Compound & Space group & System & measured & Method & Remark & Result \\
\hline
PbBr2 & P6_3mc & two-dimensional (2D) nanosheet, 4-layer & bulk PbBr2 (Pnma): band gap = 4.1 eV (8 K, two-photon excitation spectroscopy) & HSE06@PBE & - & computed bandgap energy 3.39 eV \\
LiSbSeS & Pm & - & - & PBE & doubtful: the cell and its end members may not have kept one structure & alloy formation enthalpy from the P21/m parent compounds LiSbS2 and LiSbSe2 9.276 meV per atom \\
Hf2ZrW3N6 & P-6 & neutral W-on-Hf antisite (site 2 of 2), 36-atom cell & - & PBE & - & density of states N(E) averaged over approximately EF ± 0.4 eV 0.208 states/eV per atom \\
In6TeSSe4 & Cm & two-dimensional (2D) nanosheet, 2-layer & - & HSE06@PBE & doubtful & electron affinity (EA) 3.99 eV \\
B3NP2 & Imm2 & (100) surface, d_slab = 4.5 Å & - & PBEsol & - & surface energy σ 1.65 J m⁻² \\
γ-MoC & P-6m2 & (11-20) surface, d_slab = 8.7 Å & bulk MoC (phase not stated): band gap = 0 eV (a metal, no gap) & AM05 & - & computed bandgap energy 0.00 eV \\
TiCrP & P-62m & - & a = 6.4, c = 3.29 Å (diffraction) & r2SCAN & - & lattice parameter a 6.380 Å; lattice constant c 3.231 Å \\
tetragonal chalcocite (Cu2S) & - & - & volume = 15.02 Å³/atom (diffraction) & PET-OMAD-S (machine-learned potential) & - & atomic volume 14.1 Å^3/atom \\
ordered Cd0.5Hg0.5S0.5Se0.5 & R3m & (11-20) surface, d_slab = 6.4 Å & - & r2SCAN & - & mean NN distance 2.533 Å; slab thickness d between the centres of the outermost atoms 4.684 Å; shortest interatomic distance d_min 2.486 Å \\
Ge3SiO8 & C2/m & neutral Si vacancy, 48-atom cell & - & r2SCAN & - & average outward relaxation of the first-neighbor shell around the defect 0.130 Å; maximum change in position of a host atom 0.171 Å \\
sulvanite-type Cu3NbSe4 & - & - & - & PBEsol & - & effective mass of electrons 1.04 m_0 \\
tetragonal perovskite BaTiO3 & - & V_O^× center (next to 2 Ti), relative to the pure elements, supercell of 30 atoms & - & SevenNet-0 (machine-learned potential) & - & ΔEf 5.11 eV \\
AgPdAl2 & Fm-3m & (110) surface, d_slab = 6.6 Å & - & r2SCAN & - & E_vac − EF 4.75 eV \\
ordered Al0.5In0.5P0.5As0.25Sb0.25 & Pmm2 & - & - & PET-MAD-S 1.6+D3(BJ) (machine-learned potential) & - & longitudinal sound speed in the polycrystalline material 4.891 km/s; transverse wave speed cT in a polycrystalline solid 2.664 km/s; Debye temperature ΘD from the average sound velocity 301.3 K \\
WO3 & P4/mmm & V_O^× center (site 2 of 2), 32-atom supercell at +2% (001) epitaxial strain & - & PBEsol & doubtful & total spin magnetic moment of the cell 0.219 Bohr magnetons; highest spin moment of any atom 0.049 Bohr magnetons \\
YAlO3 & - & (11-20) film, about 11 Å thick (on the ordered crystal's own axes) & - & revTPSS & - & computed bandgap energy 4.17 eV \\
Pb2ZrSnO6 & P4mm & - & - & PBEsol & - & lattice parameter a 4.118 Å; density 8.505 g/cm³; mean NN distance 2.139 Å; average distance from Sn to the nearest atom 1.987 Å \\
chalcopyrite CdGeAs2 & I-42d & (110) surface, d_slab = 8.4 Å & - & r²SCAN+D3(BJ)-ATM & - & surface energy σ 0.68 J m⁻² \\
HfNbZr2Ti2N6 & Amm2 & - & - & r2SCAN & - & density of states N(E) averaged over approximately EF ± 0.4 eV 0.385 states/eV per atom; alloy formation enthalpy from the I4mm parent compounds HfZrTiN3 and NbZrTiN3 4.338 meV per atom \\
ordered Hf0.5Ti0.5S0.5Se1.5 & Pm & two-dimensional (2D) nanosheet, 1 layer thick & - & PBE+D3(BJ) & - & cleavage energy Ecl 0.47 J m⁻² \\
wurtzite MgTe & P6_3mc & (11-20) surface, d_slab = 6.9 Å & bulk MgTe (β, wurtzite, P63mc): band gap = 3.49 eV (direct) & LDA & - & computed bandgap energy 2.48 eV \\
Nb & Im-3m & (110) surface, d_slab = 14.0 Å & Nb (Im-3m): mean surface energy = 2.1 J/m² (high temperature, printed temperature unit doubtful) & SevenNet-0 (machine-learned potential) & - & surface energy σ 2.42 J m⁻² \\
Mg4ZnO5 & C2/m & (110) surface, 11.3 Å film & - & PBEsol & - & mean NN distance 2.000 Å; slab thickness d between the centres of the outermost atoms 10.73 Å; shortest interatomic distance d_min 1.857 Å \\
B4 MgO & - & (10-10) surface, d_slab = 14.3 Å & MgO (Fm-3m): electron affinity = 1.2 eV & r2SCAN & - & electron affinity (EA) 2.10 eV \\